Simulation summary

DFT-LDA gives Mo3TaSSe7 (space group Pm, monoclinic) a calculated E_g of 0.00 eV.
mBJ predicts that GaInS3 (space group P61, hexagonal) (+2% (0001) biaxial strain, out-of-plane dimension fixed) has a calculated E_g of 3.30 eV. In experiments on unstrained GaInS3 (P61), the band gap is 2.73 eV (imaging spectroscopic ellipsometry).
PBE0 predicts that Sn3Ti2S5Se5 (space group Cm, monoclinic) has a calculated E_g of 1.55 eV.
r²SCAN predicts that CoPtNi6 (space group P-6m2) has a calculated E_g of 0.00 eV.
vdW-DF-C09 gives TaSrO2 (space group C2/m, monoclinic) a calculated E_g of 0.00 eV.
GGA-PBEsol gives Y5Nb2O12 (space group C2/m) (+2% biaxial strain in the (001) plane) a calculated E_g of 0.00 eV.
sX-LDA gives ordered Na0.5Li0.5ScS2 (space group P3m1, trigonal) a calculated E_g of 2.20 eV.
GGA-PBEsol predicts that ordered Hf0.5Ti0.5Rh3 (space group P4/mmm, tetragonal) (under biaxial strain of +1.2% in the (001) plane) has a calculated E_g of 0.00 eV.